Sr3Fe3TaSi2O14 [P321]
functional: r2SCAN+U
volume per atom: 13.4 A^3/atom

Sc5Ge2Te2 [Cmce]
functional: DFT-r2SCAN
volume per atom: 22.0 A^3/atom

Sc$_{0.75}$Hf$_{0.25}$Al$_{3}$ [Pm-3m, #221], random mixed crystal
functional: DFT-r2SCAN
volume per atom: 16.9 A^3/atom

AlCuTeSe [I2$_{1}$2$_{1}$2$_{1}$, #24]
functional: DFT-r2SCAN
volume per atom: 24.4 A^3/atom

UNiGa intermetallic [P-62m, #189]
functional: DFT-r2SCAN
volume per atom: 17.3 A^3/atom
measured: volume 17.32 Å³/atom (diffraction)

luzonite-type In$_{0.25}$Ga$_{0.75}$P [P-43m, #215]
functional: DFT-r2SCAN
volume per atom: 21.6 A^3/atom

PtAu intermetallic [P-3m1, #164]
functional: DFT-r2SCAN
volume per atom: 16.4 A^3/atom

ordered Mg$_{0.75}$Cd$_{0.25}$Te [P-43m, #215]
functional: r2SCAN+rVV10
volume per atom: 33.7 A^3/atom

SrV0.5Nb0.5O3 [Pm-3m], random alloy
functional: r2SCAN+U
volume per atom: 12.5 A^3/atom

Mg$_{0.25}$Zn$_{0.75}$SiN$_{2}$ [Pna2$_{1}$, #33], random mixed crystal
functional: DFT-r2SCAN
volume per atom: 10.3 A^3/atom

Cu$_{0.875}$Ag$_{0.125}$AlSe$_{2}$ [I-42d, #122], random mixed crystal
functional: DFT-r2SCAN
volume per atom: 22.0 A^3/atom

cerium chromium nitride (Ce$_{2}$CrN$_{3}$) [Immm, #71]
functional: DFT-r2SCAN
volume per atom: 13.6 A^3/atom

In2AlAs3 [I-4m2]
functional: r2SCAN+rVV10
volume per atom: 26.2 A^3/atom

niobium nickel phosphide (NbNiP) [Pnma, #62]
functional: DFT-r2SCAN
volume per atom: 12.9 A^3/atom

Ga$_{0.867}$P$_{0.133}$N [P6$_{3}$mc, #186], random mixed crystal
functional: DFT-r2SCAN
remark: The cell didn't keep the structure that is given, since its atoms moved up to 1.1 Å from their sites, so its values are those of a distorted form
volume per atom: 11.4 A^3/atom

SbAs$_{2}$P [Pm, #6]
functional: r2SCAN+rVV10
volume per atom: 23.8 A^3/atom

GaP$_{0.25}$As$_{0.75}$ [P6$_{3}$mc, #186], random mixed crystal
functional: DFT-r2SCAN
volume per atom: 22.1 A^3/atom

ordered ReTe$_{0.5}$Se$_{0.5}$S [P-1, #2]
functional: r2SCAN+rVV10
volume per atom: 21.0 A^3/atom

Mo$_{1.5}$Co$_{0.5}$B [I4/mcm, #140], random mixed crystal
functional: DFT-r2SCAN
volume per atom: 11.4 A^3/atom

La$_{4}$C$_{2}$Br$_{5}$ [Immm, #71]
functional: r2SCAN+rVV10
volume per atom: 27.2 A^3/atom

CuIn$_{0.5}$Sc$_{0.5}$O$_{2}$ [R-3m, #166], random mixed crystal
functional: DFT-r2SCAN
volume per atom: 13.2 A^3/atom

Bi$_{1.267}$Ga$_{0.733}$Te$_{3}$ [R-3m, #166], random mixed crystal
functional: r2SCAN+rVV10
remark: The cell didn't keep the structure that is given, since its atoms moved up to 1.1 Å from their sites, so its values are those of a distorted form
volume per atom: 34.2 A^3/atom

Cu2Cd0.917Zn0.083GeSe4 [I-42m], random alloy
functional: DFT-r2SCAN
volume per atom: 23.0 A^3/atom

V$_{3}$Ge$_{0.75}$As$_{0.25}$ [Pm-3n, #223], random mixed crystal
functional: DFT-r2SCAN
volume per atom: 13.2 A^3/atom

CuAl$_{0.5}$Sc$_{0.5}$O$_{2}$ [R-3m, #166], random mixed crystal
functional: DFT-r2SCAN
volume per atom: 11.3 A^3/atom

Ta2B0.75Co0.25 [I4/mcm], random alloy
functional: DFT-r2SCAN
volume per atom: 14.1 A^3/atom

CdSe$_{0.932}$O$_{0.068}$ [P6$_{3}$mc, #186], random mixed crystal
functional: r2SCAN+rVV10
volume per atom: 27.3 A^3/atom

bismuth sulfide [C2/m, #12]
functional: r2SCAN+rVV10
volume per atom: 26.1 A^3/atom
measured: Bi2S3 (Pnma): volume 25.11 Å³/atom (diffraction)

B$_{0.967}$In$_{0.033}$P [P6$_{3}$mc, #186], random mixed crystal
functional: DFT-r2SCAN
volume per atom: 12.0 A^3/atom

Hf0.233Zr0.767S3 [P21/m], random alloy
functional: r2SCAN+rVV10
volume per atom: 20.8 A^3/atom

GdNi4Au [F-43m]
functional: DFT-r2SCAN
volume per atom: 14.0 A^3/atom

ferroelectric lithium tantalate
functional: DFT-r2SCAN
volume per atom: 10.5 A^3/atom
measured: volume 10.57 Å³/atom (293 K, diffraction)